Simulation summary

formula, space group, case, theory, remark, result, experiment
RuHf2N3, P-3m1, -, revPBE, doubtful: it includes the strain energy of another functional's geometry, formation energy per atom -0.82 eV per atom, -
Al4NiPt3, R3, -1.2% equibiaxial strain in (0001), MACE-MPA-0 (machine-learned potential), -, elastic strain energy 4.064 meV atom⁻¹; average in-plane stress (σ_xx + σ_yy)/2 (tensile > 0) -3.886 GPa, -
MoHfCaO6, P312, -, PBE, doubtful: it includes the strain energy of another functional's geometry, formation energy per atom -2.75 eV per atom, -
Cu3S2Se, P-6m2, -1.5% equibiaxial strain in (0001), PBEsol, -, unit-cell parameter a 3.744 angstrom; c-axis lattice parameter 16.72 angstrom; density 5.461 g/cm^3; mean nearest-neighbour (NN) spacing 2.224 angstrom; shortest center-to-vertex distance in the Cu coordination polyhedron 2.162 angstrom; longest Cu bond length in the first coordination shell 2.327 angstrom, -
WS2, -, "2D sheet, both in-plane lattice constants changed by +3%", PBEsol, -, lowest optical phonon frequency at Γ (imaginary shown as negative) 286.3 cm^-1, -
YTe3, -, 2D sheet, LDA+SOC, -, vacuum work function 5.02 eV, -
BiLi2SbO4, Pmma, -, SevenNet-l3i5 (machine-learned potential), without LO-TO splitting, highest Γ-point phonon frequency 512 cm^-1, -
IrRuW2O8, Cmm2, -, PET-OMat-S (machine-learned potential), -, mean atomic volume 11.5 Å³ per atom, -
SnSi2Ge3, I-4m2, -, r2SCAN, without LO-TO splitting, highest Γ-point phonon frequency 392 cm^-1, -
Al2PAs, R3m, -, PET-OMAD-S (machine-learned potential), -, formation energy per atom -0.49 eV per atom, -
NaCl-type SnSb, -, -1% uniaxial strain parallel to [111], PBE, doubtful, mean lateral strain ε_lat 0.392 %, -
Si2GeO6, C222, +2% biaxial strain in the (001) plane, PBEsol, doubtful, direction-averaged hole mass m_h (harmonic mean) 2.645 m0, -
CSiO4, P-6m2, -, LAK, -, calculated lowest direct band-gap energy E_dir 5.545 eV, -
ordered In0.5Ga0.5O, -, 2D sheet, r2SCAN, doubtful, electron affinity 5.42 eV, -
VTi3B4, Pm, +1% equibiaxial strain in (001), r2SCAN, -, electronic DOS in a window of about ±0.2 eV centered on the Fermi energy 0.469 states/eV per atom, -
Pt6Mo2W, C2/m, -, SCAN, -, electronic DOS in a window of about ±0.2 eV centered on the Fermi energy 0.518 states/eV per atom, -
TaScO4, P-4m2, -, PBEsol0, -, calculated E_gap 4.78 eV, -
Mo2NbW, C2/m, -, PBEsol, -, mean atomic volume 15.9 Å³ per atom, -
GaAgK2Cl6, Fm-3m, -, PBEsol, -, mean atomic volume 24.8 Å³ per atom, -
HgPbO2, Pmma, -, PBE+D3(BJ), -, formation energy per atom -0.60 eV per atom, -
TaNb2BiO10, Amm2, on the lattice of TaNb2VO10, r2SCAN, -, mean nearest-neighbour (NN) spacing 1.869 angstrom; average distance from the Bi site to its 5 nearest neighbors 2.010 angstrom, -
3R-MoSe2, -, -, GW (G₀W₀@PBE), -, calculated lowest direct band-gap energy E_dir 2.002 eV, "MoSe2 (2H, P63/mmc): smallest direct gap 1.6 eV"
Ni6Fe11Er2, R-3m, -, PBE, -, formation energy per atom -0.13 eV per atom, -
InAu2, P6_3/mmc, -, optB88-vdW, -, formation energy per atom -0.08 eV per atom, -
Zn2SSe, P3m1, -1% uniaxial strain along [0001], PBEsol, -, direction-averaged hole mass m_h (harmonic mean) 0.342 m0; elastic strain energy 0.734 meV atom⁻¹; σ_uniaxial (tensile > 0) -1.092 GPa, -
La, Fm-3m, under 8 GPa pressure, PBE, -, density 7.736 g/cm^3, La (P63/mmc) at ambient pressure: density 6.166 g/cm³ (given as specific gravity)
rock-salt ZnO, -, +1% equibiaxial strain in (111), SevenNet-l3i5 (machine-learned potential), -, mean atomic volume 10.3 Å³ per atom, "unstrained ZnO (P63mc): volume 11.90 Å³/atom (298 K, diffraction)"
YLaO3, P3m1, -, PBEsol, -, mean atomic volume 14.7 Å³ per atom, -
ordered RuGe0.5Si0.5, Pmn2_1, -, PET-OMat-S (machine-learned potential), -, lowest optical phonon frequency at Γ (imaginary shown as negative) 110.8 cm^-1, -
hexagonal-diamond Ge, P6_3/mmc, applied [1-100]–[0001] shear of +4.5%, r2SCAN, -, lowest optical phonon frequency at Γ (imaginary shown as negative) 51.49 cm^-1, -
CaF2, Fm-3m, +4.5% shear strain between [001] and [110], PBEsol, -, mean nearest-neighbour (NN) spacing 2.311 angstrom; shortest center-to-vertex distance in the F coordination polyhedron 2.311 angstrom; longest F bond length in the first coordination shell 2.384 angstrom, -
Zr3NbC4, R-3m, +1% biaxial strain in the (0001) plane, PET-OMat-S (machine-learned potential), -, mean atomic volume 12.8 Å³ per atom, -